the potassium sodium copper oxide KNa2CuO2 (I4mm) was studied in PBEsol, where its volume equals 16.8 Å³/atom.

fluorite-type PtAl2 (Fm-3m) (+0.8% biaxial strain in the (110) plane) was studied in PBE, where its volume equals 17.6 Å³/atom. When unstrained PtAl2 (Fm-3m) is measured, the volume is 17.20 Å³/atom (diffraction).

Within r²SCAN, Ta3HfC4 (P4/mmm) is found to have a volume of 11.4 Å³/atom.

Within LDA, beryllium fluoride (P6222) is found to have a volume of 12.0 Å³/atom. When BeF2 (P6222) is measured, the volume is 12.43 Å³/atom (diffraction).

zinc blende gallium arsenide was studied in GFN1-xTB (tight binding), where its volume equals 24.1 Å³/atom. Measurements on it find a volume of 22.59 Å³/atom (diffraction).

Within PBEsol, L11 PtCu (R-3m) (at 1.5 GPa) is found to have a volume of 13.3 Å³/atom.

Within PBEsol, lithium molybdate (Fd-3m) is found to have a volume of 10.6 Å³/atom. In experiments on Li2MoO4 (R-3), the volume is 13.49 Å³/atom (150 K, diffraction).

Within PBEsol, Lu2ZrB6 (R-3m) is found to have a volume of 10.6 Å³/atom.

Within r²SCAN, the potassium lithium antimonide KLi2Sb (Fm-3m) is found to have a volume of 23.3 Å³/atom.

the hafnium zirconium carbide HfZrC2 (P4/mmm) was studied in PBE, where its volume equals 12.8 Å³/atom.

Within r²SCAN, Ga (Cmce) is found to have a volume of 19.2 Å³/atom. Experimentally, it has a volume of 19.59 Å³/atom (diffraction).

the yttrium lutetium nickel antimonide YLu3Ni4Sb4 (P-43m) was studied in LDA, where its volume equals 19.2 Å³/atom.